{"formula": "AuCu3-type Ga3Lu", "xc": "SCAN", "heat of formation [eV per atom]": -0.56, "expt.": "formation enthalpy = -209 kJ/mol (high-temperature direct synthesis calorimetry)"}
{"formula": "InB3N4", "sg": "P-6m2", "xc": "rev-vdW-DF2", "heat of formation [eV per atom]": 0.75}
{"formula": "RbFe2O6", "sg": "Fd-3m", "xc": "RPBE", "remark": "doubtful: it includes the strain energy of another functional's geometry", "heat of formation [eV per atom]": -1.04}
{"formula": "ordered Si0.5Ge0.5", "sg": "P3m1", "xc": "MACE-MPA-0 (machine-learned potential)", "heat of formation [eV per atom]": 0.02}
{"formula": "ordered Sn0.5Si1.5GeC", "sg": "P3m1", "xc": "GGA-PBE", "remark": "doubtful: it includes the strain energy of another functional's geometry", "heat of formation [eV per atom]": 0.23}
{"formula": "GeSn3S5Se3", "sg": "Pm", "xc": "MACE-MPA-0+D3(BJ) (machine-learned potential)", "heat of formation [eV per atom]": -0.42}
{"formula": "tantalum niobium vanadium carbide Ta2Nb2VC5", "sg": "Imm2", "xc": "PET-OMat-S (machine-learned potential)", "heat of formation [eV per atom]": -0.54}
{"formula": "TiMoN2", "sg": "P-3m1", "xc": "r²SCAN", "heat of formation [eV per atom]": -1.15}
{"formula": "chromium molybdenum carbide CrMoC", "sg": "I-4m2", "xc": "GGA-PBEsol", "heat of formation [eV per atom]": -0.02}
{"formula": "ZnSiAs2", "sg": "P4/mmm", "xc": "GGA-PBEsol", "heat of formation [eV per atom]": 0.33, "expt.": "ZnSiAs2 (I-42d): formation enthalpy = -92.9 kJ/mol"}
{"formula": "ZrSi3C4", "sg": "P3m1", "xc": "MACE-MPA-0 (machine-learned potential)", "heat of formation [eV per atom]": -0.05}
{"formula": "Ni-In-Bi compound Ni4InBi", "sg": "F-43m", "xc": "GGA-PBEsol", "heat of formation [eV per atom]": 0.06}
{"formula": "nickel palladium antimonide Ni3Pd3Sb2", "sg": "I-4m2", "xc": "GGA-PBE", "remark": "doubtful: it includes the strain energy of another functional's geometry", "heat of formation [eV per atom]": -0.14}
{"formula": "Al4TeSeS2", "sg": "P3m1", "xc": "MACE-MPA-0+D3(BJ) (machine-learned potential)", "heat of formation [eV per atom]": -0.64}
{"formula": "titanium zirconium molybdenum silicide TiZrMoSi6", "sg": "P2", "xc": "WC", "heat of formation [eV per atom]": -0.60}
{"formula": "NiMo2", "sg": "Fm-3m", "xc": "PET-OMat-S (machine-learned potential)", "heat of formation [eV per atom]": 0.68}
{"formula": "magnesium tin nitride MgSnN2", "sg": "P3m1", "xc": "r²SCAN", "heat of formation [eV per atom]": -0.43}
{"formula": "ordered Sn0.5Ge0.5S", "sg": "Cm", "xc": "PET-OMat-S (machine-learned potential)", "heat of formation [eV per atom]": -0.31}
{"formula": "Hg7S6Se", "sg": "Imm2", "xc": "GGA-PBEsol", "heat of formation [eV per atom]": -0.18}
{"formula": "Pd2Si", "sg": "Fm-3m", "xc": "LAK", "heat of formation [eV per atom]": -0.50, "expt.": "Pd2Si (P-62m): formation enthalpy = -240 kJ/mol, or -0.828 eV/atom (298 K)"}
{"formula": "lead cadmium hydride Pb2CdH6", "sg": "I4/mmm", "xc": "PET-OMAD-S (machine-learned potential)", "heat of formation [eV per atom]": 0.40}
{"formula": "silver barium nitride AgBa3N", "sg": "P63/mmc", "xc": "MS2", "remark": "doubtful: it includes the strain energy of another functional's geometry", "heat of formation [eV per atom]": -0.34}
{"formula": "ordered In0.5Sc0.5N", "sg": "P3m1", "xc": "r²SCAN", "remark": "doubtful: it includes the strain energy of another functional's geometry", "heat of formation [eV per atom]": -0.99}
{"formula": "AsScSeTe2", "sg": "R3m", "xc": "PBE+D3(BJ)", "heat of formation [eV per atom]": -0.73}
{"formula": "Pt3ZnO6", "sg": "Cmmm", "xc": "GGA-PBEsol", "heat of formation [eV per atom]": -0.80}
{"formula": "manganese iron mercury germanide Mn2Fe4HgGe", "sg": "R-3m", "xc": "SevenNet-l3i5 (machine-learned potential)", "remark": "not the ground state; doubtful: it relaxed to a cell whose proportions differ from the given one's by over 8%", "heat of formation [eV per atom]": 0.16}
{"formula": "ordered Cd0.5Hg0.5Br2", "sg": "P-4m2", "xc": "r2SCAN+rVV10", "heat of formation [eV per atom]": -0.92}
{"formula": "PbAl2ZrO6", "sg": "I-42m", "xc": "SevenNet-0 (machine-learned potential)", "heat of formation [eV per atom]": -2.57}
{"formula": "w-BN", "xc": "GGA-PBE", "heat of formation [eV per atom]": -1.17, "expt.": "formation enthalpy = -262 kJ/mol, or -1.36 eV/atom (w-BN (wurtzitic), 298 K, derived from measured w-BN to h-BN transformation enthalpy, differential scanning calorimetry)"}
{"formula": "Bi4Sb2STe8", "sg": "C2/m", "xc": "rVV10", "heat of formation [eV per atom]": -0.22}
{"formula": "indium gold oxide InAuO", "sg": "Cmme", "xc": "PBE+D4", "heat of formation [eV per atom]": -0.28}
{"formula": "Al-Mo compound Al2Mo", "sg": "P-3m1", "xc": "PET-OMAD-S (machine-learned potential)", "heat of formation [eV per atom]": -0.15}